Computed values

Compound, Symmetry, Case, experiment, Method, Remark, Result
LaZnIn, "P63mc, no. 186", -, -, r2SCAN, -, net magnetization 0.0 μ_B/atom
LiCu3VTe4, "P-43m, no. 215", -, -, r2SCAN, -, cell volume per atom 25 Å^3/atom
Na3Fe2O6, "C2, no. 5", -, -, r2SCAN, -, cell volume per atom 11 Å^3/atom
B2O2NH, "C2, no. 5", -, -, HSE06, -, calculated Eg^dir 6.29 eV; D_calc 1.77 g/cm^3; decomposition energy (negative if stable) 51 meV atom⁻¹
ScCo3BeB, "P6/mmm, no. 191", -, -, PBE, -, calculated energy band gap 0.0 eV
TiNi2B2, "I4/mmm, no. 139", -, -, r2SCAN, -, cell volume per atom 9 Å^3/atom
NaTaNi2Sb2, I-42d, -, -, HSE06, -, calculated Eg^dir 0.91 eV
EuPtSi, Pnma, -, -, r2SCAN, -, heat of formation -1.0 eV atom⁻¹
Mo3Se2I2, "P-1, no. 2", no spin, -, r2SCAN, -, heat of formation -0.5 eV atom⁻¹
(C4H4N2)(C2I2), "C2/m, no. 12", -, -, rev-vdW-DF2, -, heat of formation 0.3 eV atom⁻¹
RhPdAs, "P4/nmm, no. 129", -, -, r2SCAN+rVV10, -, net magnetization 0.0 μ_B/atom
NpZn2, "P6/mmm, no. 191", -, -, PBE, -, calculated energy band gap 0.0 eV
cubic Hf3N4, I-43d, -, -, r2SCAN, -, modulus of rigidity (G) 117 GPa; Young's modulus 297 GPa
FeI2, P-3m1, "double counting: following, kelvin: 600", -, PBEsol+DMFT at 600 K with no U on the anions, -, "percentage of magnetic-ion-derived states at the poorer edge of the DMFT gap Eg, reported as 0 if Eg is zero or set by a wide band 70 %"
Na5HoTe4, I41/amd, -, -, PBE, -, heat of formation -0.9 eV atom⁻¹
Li2Cu(CN)3, "Cm, no. 8", -, -, r2SCAN, -, net magnetization 0.0 μ_B/atom
HgPd2F6, "Pmn21, no. 31", -, -, r2SCAN, -, net magnetization 0.0 μ_B/atom
TiMn6Ge6, "P-62m, no. 189", -, -, r2SCAN, -, cell volume per atom 17 Å^3/atom
Sc2Ni3Si, "P63/mmc, no. 194", -, -, PBE, -, cell volume per atom 14 Å^3/atom
Mn2Au, I4/mmm, -, volume = 15.76 Å³/atom (diffraction), PBE, -, cell volume per atom 15 Å^3/atom
silver chromium disulfide, "R3m, no. 160", -, "ordered moment = 2.66 μB (for Cr, 1.5 K, neutron powder diffraction)", r2SCAN+rVV10, -, "largest site-resolved magnetic moment 2.74 Bohr magnetons; magnetization 0.00 T; lowest energy among non-FM spin configurations, referenced to FM -4 meV per magnetic atom"
Ta4CoP, "P4/mcc, no. 124", -, -, r2SCAN, -, net magnetization 0.0 μ_B/atom
Ba3LaAs3, "R3c, no. 161", -, -, HSEsol, -, calculated energy band gap 1.4 eV
HoTm3O6, "R-3, no. 148", -, -, PBE, -, heat of formation -3.6 eV atom⁻¹
ZrIrP, "Pnma, no. 62", -, -, r2SCAN, -, D_calc 11.32 g/cm^3; cohesive energy of the solid 6.66 eV atom⁻¹; DOS at EF 0.13 per eV per atom
Cd4GeSe6, "Cc, no. 9", -, "band gap = 1.77 eV (single crystal, direct, photocurrent quantum yield spectra), density = 5.57 g/cm³ (monoclinic, experimental density)", HSEsol, -, calculated Eg^dir 1.58 eV; D_calc 5.75 g/cm^3; decomposition energy (negative if stable) 11 meV atom⁻¹
manganese tetrathiomolybdate, "I-4, no. 82", -, -, PBE, -, calculated energy band gap 0.3 eV
LiCoMnF6, "P42nm, no. 102", transition: Néel, -, "r2SCAN+U fit to orders, Monte Carlo", -, Néel point from a spin-model fit to magnetic orders 57 K
Tm3Co4Ni3B2, "C2/m, no. 12", -, -, PBE, 4f moments left out, net magnetization 0.0 μ_B/atom
Li5Fe3F12, "P1, no. 1", -, -, r2SCAN+U, -, calculated Eg^dir 0.21 eV
LuMn5Bi6, "P-31m, no. 162", -, -, r2SCAN, -, "largest site-resolved magnetic moment 4.27 Bohr magnetons; magnetization 0.76 T; unsigned degree of spin polarisation at EF 59 %; lowest energy among non-FM spin configurations, referenced to FM 104 meV per magnetic atom"
K4Co3FeO8, P-4, -, -, r2SCAN+U, -, net magnetization 0.1 μ_B/atom